{"compound": "AsInLi2", "space_group": "P63/mmc", "system": "under 2 GPa", "method": "MACE-MPA-0 (machine-learned potential)", "volume per atom [Å^3/atom]": 20.9}
{"compound": "BaO6PbZr2", "space_group": "P4/mmm", "method": "PBE", "Hill shear modulus [GPa]": 82.74, "modulus of elasticity (Hill average) [GPa]": 210.3, "elastic constant C11 [GPa]": 289.0, "elastic constant C12 [GPa]": 86.59, "elastic constant C13 [GPa]": 83.22}
{"compound": "Ge2Al2Te5", "space_group": "P-3m1", "system": "+2.4% biaxial strain in the (0001) plane, other dimensions held", "method": "rev-vdW-DF2", "mean nearest-neighbour distance [Å]": 2.892, "shortest Te nearest-neighbour distance [Å]": 2.766, "longest Te bond length in the first coordination shell [Å]": 3.054}
{"compound": "Al2CuRu3", "space_group": "P-3m1", "method": "PBE", "average DOS within approximately ±0.2 eV of the Fermi level [states/eV per atom]": 1.126, "Drude plasma energy ħω_p averaged over directions [eV]": 4.658, "in-plane Drude plasma frequency [eV]": 4.923, "free-carrier plasma energy in the c direction [eV]": 4.077, "mean ρ0 × λ over crystal directions [10⁻¹⁶ Ω m²]": 7.721, "ab-plane ρ × λ [10⁻¹⁶ Ω m²]": 7.070}
{"compound": "CdSeTe5Zn5", "space_group": "P3m1", "system": "biaxially strained by +2.4% in the (11-20) plane, cell otherwise fixed", "method": "PBEsol", "mean nearest-neighbour distance [Å]": 2.637, "shortest Cd nearest-neighbour distance [Å]": 2.777, "longest Cd bond length in the first coordination shell [Å]": 2.844}
{"compound": "N7Nb6Ta", "space_group": "P-6m2", "system": "under biaxial strain of -1.2% in the (0001) plane", "method": "MACE-MPA-0 (machine-learned potential)", "E_strained − E_unstrained [meV per atom]": 7.760, "direction-averaged in-plane stress σip (positive for tension) [GPa]": -9.660}
{"compound": "sulvanite Cu3NbS4", "space_group": "P-43m", "method": "PBEsol", "calculated minimum direct band gap [eV]": 2.093}
{"compound": "ordered Ga0.5Al0.5N", "space_group": "P3m1", "system": "uniaxial strain ∥ [1-100]: +1.5%", "method": "PET-OMat-S+D3(BJ) (machine-learned potential)", "lowest ω_opt(Γ) (< 0 if imaginary) [cm-1]": 181.1}
{"compound": "Al2Li3", "space_group": "R-3m", "system": "under biaxial strain of +2.4% in the (11-20) plane", "method": "r2SCAN", "volume per atom [Å^3/atom]": 16.8}
{"compound": "WS2", "space_group": "P63/mmc", "system": "+3.6% biaxial strain in the (0001) plane", "method": "PBE+D3(BJ)", "total (electronic + ionic) dielectric constant": 12.2}
{"compound": "MgZnGe2O6", "space_group": "R3", "method": "r2SCAN", "me* [mₑ]": 0.30}
{"compound": "CaCuP", "space_group": "P63/mmc", "system": "under biaxial strain of +1% in the (0001) plane", "method": "PBEsol", "average DOS within approximately ±0.2 eV of the Fermi level [states/eV per atom]": 0.136, "E_strained − E_unstrained [meV per atom]": 2.331}
{"compound": "Ag7LiO4", "space_group": "C2/m", "system": "under biaxial strain of +1.5% in the (100) plane", "method": "PBEsol", "longest Ag bond length in the first coordination shell [Å]": 2.057, "out-of-plane strain ε⊥ for the (100) orientation [%]": -2.719}
{"compound": "CeLaRu4", "space_group": "F-43m", "system": "under 16 GPa", "method": "PBE", "remark": "doubtful", "average DOS within approximately ±0.2 eV of the Fermi level [states/eV per atom]": 0.872}
{"compound": "AsGaInSb", "space_group": "Pmm2", "method": "PET-OMat-S (machine-learned potential)", "Hill shear modulus [GPa]": 25.40, "modulus of elasticity (Hill average) [GPa]": 64.17}
{"compound": "InPS4", "space_group": "I-4", "method": "LDA", "calculated bandgap energy [eV]": 2.15, "experimental value": "band gap 3.44 eV"}
{"compound": "AsBInSb", "space_group": "Pmm2", "method": "PBEsol", "average DOS within approximately ±0.2 eV of the Fermi level [states/eV per atom]": 0.486, "mean magnitude of the group velocity on the Fermi surface [10⁵ m/s]": 6.643}
{"compound": "KN2O8Sb", "space_group": "R-3", "system": "under biaxial strain of -1.5% in the (0001) plane", "method": "PBEsol+D3(BJ)", "calculated bandgap energy [eV]": 2.32}
{"compound": "Al2Cd3O8Si", "space_group": "Cm", "method": "LDA", "volume per atom [Å^3/atom]": 11.0}
{"compound": "TiNbO4", "space_group": "P-4m2", "method": "PBEsol", "average DOS within approximately ±0.2 eV of the Fermi level [states/eV per atom]": 0.705, "spin polarisation in the vicinity of the Fermi level [%]": 84.00, "largest on-site spin moment [Bohr magnetons]": 0.467}
{"compound": "N3Sc2Y", "space_group": "P-3m1", "method": "HSE06", "remark": "doubtful: the step to a band edge, which was taken from another method's bands, may not hold here", "calculated bandgap energy [eV]": 0.91}
{"compound": "CdZnS2", "space_group": "P-4m2", "method": "PBEsol", "volume per atom [Å^3/atom]": 21.8}
{"compound": "Co2Fe2N", "space_group": "P4/mmm", "system": "under 10 GPa", "method": "vdW-DF-C09", "net spin moment [μ_B/atom]": 1.48}
{"compound": "ordered Ga0.75Al0.25N", "space_group": "P-43m", "method": "HSE06@PBE", "calculated minimum direct band gap [eV]": 3.639, "experimental value": "Ga0.75Al0.25N (alloy, P63mc): band gap 3.95 eV (film, 106 nm, 300 K, spectroscopic ellipsometry)"}
{"compound": "ordered Ge0.25Si0.75C", "space_group": "Pmm2", "method": "r2SCAN+rVV10", "volume per atom [Å^3/atom]": 11.3}
{"compound": "HfSSe", "space_group": "C2/m", "method": "LDA (VWN)", "calculated bandgap energy [eV]": 0.24}
{"compound": "BScSe3", "space_group": "I-4m2", "system": "under biaxial strain of +1.5% in the (001) plane", "method": "PBE", "remark": "doubtful", "average DOS within approximately ±0.2 eV of the Fermi level [states/eV per atom]": 0.220}
{"compound": "MnSSe", "system": "nanosheet", "method": "MS2", "net spin moment [μ_B/atom]": 0.99}
{"compound": "Br3CsSr", "space_group": "Pm-3m", "system": "cell parameters taken from CsCaBr3", "method": "PBE", "bulk modulus [GPa]": 30}
{"compound": "Pt3NiTe4", "space_group": "R3m", "method": "rev-vdW-DF2", "volume per atom [Å^3/atom]": 22.3}
{"compound": "In2GaAlO6", "space_group": "Cm", "system": "-2.4% uniaxial strain along [100]", "method": "PBE", "a [Å]": 12.03, "b [Å]": 3.179, "lattice constant c [Å]": 6.516, "density [g/cm3]": 5.850, "mean nearest-neighbour distance [Å]": 1.956, "shortest In nearest-neighbour distance [Å]": 2.000}
{"compound": "YLi2B2C", "space_group": "I4/mmm", "method": "PET-OMat-S (machine-learned potential)", "remark": "without LO-TO splitting", "highest Γ-point phonon frequency [cm-1]": 1373}